At the r2SCAN+rVV10 level, BaBi2O6 (barium bismuth oxide) (P-31m, No. 162) shows a bulk modulus K of 80 GPa. At the r2SCAN meta-GGA level, Zr6FeTe2 (zirconium iron telluride) (P-62m, No. 189) shows a bulk modulus K of 115 GPa. According to r2SCAN meta-GGA, LaIrGe3 (lanthanum iridium germanide) (I4mm, No. 107) has a bulk modulus K of 112 GPa. According to r2SCAN meta-GGA, TiVGaN (titanium vanadium gallium nitride) (P-3m1, No. 164) has a bulk modulus K of 182 GPa. Experimentally, Bi2O3 (P-421c) has a bulk modulus of 38 GPa (powder, synchrotron X-ray diffraction in a diamond anvil cell). According to r2SCAN+rVV10, tetragonal β-bismuth trioxide has a bulk modulus K of 42 GPa. At the r2SCAN meta-GGA level, λ-lanthanum orthoborate shows a bulk modulus K of 113 GPa. At the r2SCAN+rVV10 level, CaNd3O4Se2Br (Amm2) shows a bulk modulus K of 71 GPa. At the r2SCAN+U level, PbCuAsO4 (P-1, No. 2) shows a bulk modulus K of 31 GPa. According to r2SCAN meta-GGA, La3RuIn intermetallic (P63/mmc, No. 194) has a bulk modulus K of 43 GPa. At the r2SCAN meta-GGA level, Mg2Ga2Se2S3 (P-3m1, No. 164) shows a bulk modulus K of 31 GPa. According to r2SCAN meta-GGA, ThFe4Co (P-6m2) has a bulk modulus K of 137 GPa. At the r2SCAN meta-GGA level, epsilon-Cu15Si4 shows a bulk modulus K of 164 GPa. According to r2SCAN+U, Na3Cu2FeO6 (sodium copper iron oxide) (C2/m, No. 12) has a bulk modulus K of 97 GPa. At the r2SCAN meta-GGA level, ScB4 (scandium boride) (P4/mbm, No. 127) shows a bulk modulus K of 183 GPa. According to r2SCAN meta-GGA, Ho2Re2C3 (holmium rhenium carbide) (C2/m, No. 12) has a bulk modulus K of 188 GPa. At the r2SCAN+U level, Mn3O2F4 (P42/mnm, No. 136) shows a bulk modulus K of 104 GPa. According to r2SCAN+U+rVV10, Mg2VWO6 (magnesium vanadium tungsten oxide) (P1, No. 1) has a bulk modulus K of 193 GPa. According to r2SCAN+rVV10, Pb7Bi4Se13 (lead bismuth selenide) (C2/m, No. 12) has a bulk modulus K of 45 GPa. According to r2SCAN meta-GGA, Mg4Pt2Ag (R-3m) has a bulk modulus K of 88 GPa. According to r2SCAN+rVV10, BaRhPb (C2/m) has a bulk modulus K of 40 GPa. According to r2SCAN meta-GGA, BiTa3O9 (bismuth tantalum oxide) (P21/m, No. 11) has a bulk modulus K of 120 GPa. According to r2SCAN meta-GGA, Ho3ScO6 (holmium scandium oxide) (Ia-3, No. 206) has a bulk modulus K of 162 GPa. At the r2SCAN meta-GGA level, Sr2Pd3As3 (strontium palladium arsenide) (Immm, No. 71) shows a bulk modulus K of 84 GPa. At the r2SCAN meta-GGA level, Zr4Cu3 intermetallic (I4/mmm, No. 139) shows a bulk modulus K of 117 GPa.